| crystal | space group | case | measured | theory | remark | result |
|---|---|---|---|---|---|---|
| RuFeSc2 | P4/mmm | - | - | LDA | doubtful | volume 15 Å³ per atom |
| RbFrSe4 | C2/m | - | - | SG4 | - | density of states within about 0.4 eV of the Fermi level 0.424 states/eV per atom |
| SnAl3Pd2 | Pn-3m | - | - | vdW-DF-cx | doubtful: it includes the strain energy of another functional's geometry | formation energy -0.5 eV per atom |
| In7N3Sb4 | R3 | at 2 GPa | - | HSE06 | - | volume 24 Å³ per atom |
| ZrP | Fm-3m | - | - | PBEsol | - | density of states within about 0.4 eV of the Fermi level 0.453 states/eV per atom; highest zone-centre vibration of the computed cell 352.9 cm⁻¹ |
| BaThRbCsS4 | P2/m | at the lattice parameters of CsRbThPbS4 | - | MACE-MPA-0 (machine-learned potential) | - | lowest optical phonon at the zone centre (negative if imaginary) 49.36 cm⁻¹ |
| SrAuSn | P4/nmm | - | - | r2SCAN | - | density 7.839 g/cm³; mean distance to the nearest neighbour 3.001 Å; lattice constant a 4.839 Å; lattice constant c 7.295 Å; mean distance from the Au site to its 4 nearest neighbours 2.854 Å |
| ordered ZnSe0.2Te0.8 | I-4 | - | - | Stillinger-Weber (force field) | - | lowest optical phonon at the zone centre (negative if imaginary) 82.65 cm⁻¹ |
| ordered Hf0.5Zr0.5N | P-3m1 | - | - | optB88-vdW | - | volume 12 Å³ per atom |
| ordered AlAs0.5P0.5 | C222 | - | - | HSE06 | - | computed smallest direct gap 2.150 eV |
| MgCa2S3 | P-3m1 | - | - | PET-OMAD-S (machine-learned potential) | - | lowest optical phonon at the zone centre (negative if imaginary) 126.6 cm⁻¹; mean lattice thermal conductivity at 300 K 10.57 W/(m K); lattice thermal conductivity across the c axis at 300 K 10.12 W/(m K); lattice thermal conductivity along the c axis at 300 K 11.46 W/(m K); mean lattice thermal conductivity at 300 K with a single isotope of each element 10.95 W/(m K) |
| AgSc2Mg | Fm-3m | - | - | HSE06 | without LO-TO splitting | highest zone-center phonon frequency 269 cm⁻¹ |
| β-Al2TiO5 | Cmcm | -2.4% uniaxial strain along [010] | - | rigid-ion Morse (force field) | - | energy relative to the unstrained cell 4.387 meV/atom; uniaxial stress, positive in tension -5.841 GPa |
| WPt2Ni | I4/mmm | - | - | LDA | doubtful: it includes the strain energy of another functional's geometry | formation energy -0.3 eV per atom |
| YScN2 | P4/nmm | - | - | PBEsol | without LO-TO splitting | highest zone-center phonon frequency 607 cm⁻¹ |
| Li2Sr2SSeF2 | P4mm | - | - | SevenNet-l3i5 (machine-learned potential) | - | bulk modulus 52 GPa |
| Bi3AuNi | P21/m | - | - | PBEsol | - | bulk modulus 61 GPa |
| C2ClNO | P-1 | - | - | r2SCAN+D3(BJ) | - | lowest optical phonon at the zone centre (negative if imaginary) 55.86 cm⁻¹ |
| LaSeF | R-3m | on the lattice of LaSF | - | r2SCAN | - | mean distance to the nearest neighbour 2.689 Å; mean distance from the Se site to its 4 nearest neighbours 2.900 Å |
| InLi2RbCl6 | R-3 | - | - | PBEsol | doubtful | hole mass (harmonic mean over directions) 1.578 m_e |
| ordered TiMoS2.5Se1.5 | P3m1 | - | - | rVV10 | without LO-TO splitting | highest zone-center phonon frequency 413 cm⁻¹ |
| Cd2Hg2Zn3Te7 | R3m | - | - | PBEsol | - | formation energy -0.3 eV per atom |
| Zr3S2Se4 | R3 | at 0.5 gigapascals | - | SevenNet-l3i5+D3(BJ) (machine-learned potential) | without LO-TO splitting | highest zone-center phonon frequency 334 cm⁻¹ |
| TeO2 | C2 | +3% biaxial strain parallel to (100), zero out-of-plane strain | - | r2SCAN+SOC | - | energy relative to the unstrained cell 6.890 meV/atom; mean in-plane stress, positive in tension 2.125 GPa |
| Ag3LiNa2C6 | R32 | ε = +2.25% along [11-20], all other strain components zero | - | r2SCAN | - | lowest optical phonon at the zone centre (negative if imaginary) 37.44 cm⁻¹; mean electronic relative permittivity 3.510; long-wavelength refractive index (mean over directions) 1.874 |
| Sb2Se2Te | R3m | +1.2% uniaxial strain along [1-100] | - | LC-ωPBE | - | computed smallest direct gap 4.419 eV |
| AgAu2Cu2 | C2/c | - | - | r2SCAN+SOC | - | density of states within about 0.2 eV of the Fermi level 0.265 states/eV per atom |
| Al2FeMn | P4/mmm | - | Al2FeMn (alloy, Pm-3m): saturation moment per atom 0.4725 μB (5 K, vibrating sample magnetometry) | LDA (VWN) | - | net magnetic moment 0.6 μB per atom |
| AlZn2KO4 | I-42m | - | - | EV93 | - | mean electron effective mass 0.32 electron masses |
| PbBaF4 | P4/mmm | - | - | r2SCAN | - | volume 19 Å³ per atom |
| VNiP2 | P63/mmc | - | - | PBEsol+DMFT | - | largest lasting moment of a d shell in the paramagnet 0.150 μB; largest instantaneous moment of a d shell 1.808 μB; mass enhancement of the quasiparticles 1.186 |
| ordered In0.4Ga0.4Al0.2As | R3m | - | - | r2SCAN | - | lowest optical phonon at the zone centre (negative if imaginary) 36.17 cm⁻¹; mean lattice thermal conductivity at 300 K 17.62 W/(m K); lattice thermal conductivity across the c axis at 300 K 20.38 W/(m K); mean lattice thermal conductivity at 300 K with a single isotope of each element 17.75 W/(m K) |